Simulation summary

Within MS1, NaLi2BiBr6 in R-3 is found to have a volume of 29.8 Å³ per atom.

MgHgSe2 in C2/m was studied in PET-MAD-S 1.6 (machine-learned potential), where its volume equals 25.9 Å³ per atom.

Within PET-OMat-S (machine-learned potential), LaAuGa in Imm2 is found to have a volume of 23.6 Å³ per atom.

BaSr3Au2O4I2 in Cm was studied in r²SCAN, where its volume equals 25.8 Å³ per atom.

Sc2GaAlN4 in P4mm was studied in HSE, where its volume equals 10.2 Å³ per atom.

cesium silver indium chloride double perovskite in Fm-3m was studied in PET-OMat-S (machine-learned potential), where its volume equals 30.3 Å³ per atom. When it is measured, the volume is 28.68 Å³/atom (213 K, diffraction).

BaSrBi2O2Se3 in Cm was studied in GGA-PBEsol, where its volume equals 25.0 Å³ per atom.

Within GGA-PBEsol, CoRh4Al5 in P4/m is found to have a volume of 12.8 Å³ per atom.

GaAlN2 in R-3m (+2.4% uniaxial strain along [11-20]) was studied in r²SCAN, where its volume equals 9.0 Å³ per atom.

Within r²SCAN, V2WTi2 in R-3m is found to have a volume of 15.0 Å³ per atom.

B2PN in R3m was studied in AM05, where its volume equals 8.8 Å³ per atom.

LaZnP in Cmcm was studied in r²SCAN, where its volume equals 20.9 Å³ per atom.

Within PET-OMat-S+D3(BJ) (machine-learned potential), Be2Cd2HgS5 in R3m is found to have a volume of 20.4 Å³ per atom.

Within HSE06+D3(BJ), ZrMoS4 in Pm is found to have a volume of 18.5 Å³ per atom.

Within r2SCAN+D4, InAl2GaAsSb3 in Pm is found to have a volume of 28.6 Å³ per atom.

Within r²SCAN, In3Al2GaSb6 in C2/m is found to have a volume of 25.9 Å³ per atom.

Within HSE, CrB-type YGe in Cmcm (+1.6% biaxial strain in the (001) plane) is found to have a volume of 23.2 Å³ per atom.

Si2Sb2TeSe5 in P1 (at 1 GPa) was studied in r2SCAN+D3(BJ), where its volume equals 26.5 Å³ per atom.

Within GGA-PBEsol, YHfGa6 in P4/mmm is found to have a volume of 17.5 Å³ per atom.

Mg3Hf2TiIr3Ga3 in Imm2 (+1.2% biaxial strain in the (001) plane) was studied in vdW-DF2, where its volume equals 17.2 Å³ per atom.

Within r²SCAN, GaAl2N3 in Imm2 is found to have a volume of 10.7 Å³ per atom.

Within PET-OMat-S (machine-learned potential), MgCdSnSeS2 in Cm is found to have a volume of 22.3 Å³ per atom.

AlPbO3 in P-31m was studied in GGA-PBEsol, where its volume equals 15.0 Å³ per atom.

Nb2BSb in P6_3/mmc was studied in r2SCAN+SOC, where its volume equals 16.5 Å³ per atom.

Within r²SCAN, Pt4Pd6LiZn in I4/mmm is found to have a volume of 14.5 Å³ per atom.

WNi4 in I4/m was studied in HSE, where its volume equals 11.3 Å³ per atom. Experiment gives it a volume of 11.67 Å³/atom (diffraction).

InSiTe3 in P-31m was studied in rVV10, where its volume equals 32.2 Å³ per atom.

KZnP in P-6m2 was studied in r²SCAN, where its volume equals 24.2 Å³ per atom. Experiment gives KZnP (P63/mmc) a volume of 24.48 Å³/atom (diffraction).

Within SevenNet-0+D3(BJ) (machine-learned potential), dehydroxylated pyrophyllite (Al2Si4O11) in P-1 is found to have a volume of 13.1 Å³ per atom. In experiments on it, the volume is 13.06 Å³/atom (diffraction).

V5Ni in P2/m was studied in MEAM (force field), where its volume equals 13.2 Å³ per atom.

Within r²SCAN, MgZrGa2 in P4/mmm is found to have a volume of 17.8 Å³ per atom.

InAl3P3As in Pm was studied in GFN1-xTB (tight binding), where its volume equals 22.6 Å³ per atom.